First-principles data

According to HSE, ordered Mg0.25Zn0.75O (Cmmm) (uniaxially strained by -0.8% along [100]) has a calculated band gap of 3.17 eV. Measurements on Mg0.25Zn0.75O (alloy, P63mc) find a band gap of 3.83 eV (film, optical absorption).
At the r²SCAN level, SrCuIn (C2/m) shows a calculated band gap of 0.00 eV.
At the HSE level, Ge3S2Se3Te (P3m1) shows a calculated band gap of 0.00 eV.
At the GGA-PBEsol level, SrGe2Se3 (P-3m1) shows a calculated band gap of 0.74 eV.
According to PBEsol+DMFT, CuSnSeS2 (C2/m) (in the PdSnSeS2 lattice) has a calculated band gap of 0.00 eV.
According to DD-RSH-CAM, indium orthoniobate (F-43m) has a calculated band gap of 8.88 eV.
At the r2SCAN+D3(BJ)-ATM level, ordered HfSeTe0.5S0.5 (Pm) (remark: doubtful: the gap is so narrow that the bands may be crossed or inverted) shows a calculated band gap of 0.14 eV.
According to GGA-PBEsol, KIF2 (P6_3/mmc) ((10-10)-plane biaxial strain: +3%) has a calculated band gap of 1.46 eV.
According to GGA-PBEsol, double perovskite NaLa2TaO6 has a calculated band gap of 4.01 eV.
According to HSE, Au2CdSiTe4 (I-42m) has a calculated band gap of 0.31 eV.
According to rVV10, Hf3IrAl3Si2 (P-62m) has a calculated band gap of 0.00 eV.
At the LDA level, Sc2HfCu2 (P-3m1) shows a calculated band gap of 0.00 eV.
According to r2SCAN-L, InGaAsP (P-4m2) has a calculated band gap of 0.61 eV.
At the HSEsol+SOC level, Ba3HfTi2P6 (C2/m) shows a calculated band gap of 0.00 eV.
According to HSE, CdZn2S2Te (Imm2) has a calculated band gap of 1.48 eV.
According to GGA-PBEsol, PbHgSSe (P3m1) has a calculated band gap of 0.69 eV.
According to HSE, PbCd5S6 (R3) (in the PbCd5Se6 lattice) has a calculated band gap of 1.67 eV.
At the GGA-PBEsol level, Al3PAs2 (Pmm2) (in the Ga3PAs2 lattice) shows a calculated band gap of 1.10 eV.
According to B3PW91, ZnGaNO (Pmc21) (on the lattice of ZnAlNO) has a calculated band gap of 3.23 eV.
At the LDA level, Ca2SiTe4 (I-42m) shows a calculated band gap of 0.98 eV.
According to HSE, Sc2S3 (R-3) has a calculated band gap of 2.44 eV. Experimentally, Sc2S3 (Fddd) has a band gap of 2.8 eV.
According to DD-r2SCANH, KTaAs2 (I-42d) ((001)-plane biaxial strain: +0.8%) has a calculated band gap of 1.09 eV.
According to r²SCAN, digallium tritelluride (P2_1/m) has a calculated band gap of 0.19 eV. Measurements on Ga2Te3 (sphalerite, F-43m) find a band gap of 1.35 eV (298 K).
According to HSE, VInSbF6 (P3) ((0001)-plane biaxial strain: +1%) has a calculated band gap of 2.58 eV.
At the r2SCAN+SOC level, Zr4O (Pm-3m) shows a calculated band gap of 0.00 eV.
At the HSE level, In2GaBSbP3 (Pmm2) shows a calculated band gap of 0.97 eV.
At the HSE06+D3(BJ) level, aluminium monotelluride (C2/m) shows a calculated band gap of 2.12 eV.
At the GGA-PBEsol level, caesium tribromide (P-1) shows a calculated band gap of 1.67 eV.
According to GGA-PBEsol, Ta2HfW5 (P-4m2) has a calculated band gap of 0.00 eV.
At the LDA+U level, ordered Mg0.4Hg0.4Zn0.2S (I-4m2) shows a calculated band gap of 1.00 eV.
According to WC, aluminium telluride (Imm2) has a calculated band gap of 0.92 eV. In the lab, Al2Te3 (phase not stated) shows a band gap of 2.5 eV.
At the OFR2 level, TaRh2 (Cmmm) shows a calculated band gap of 0.00 eV.